In the lab, MnH4N2 (I41/acd) shows a volume of 9.42 Å³/atom (diffraction). r2SCAN+U+rVV10 predicts that MnNH·NH3 (#14) has a volume of 9.3 Å3/atom.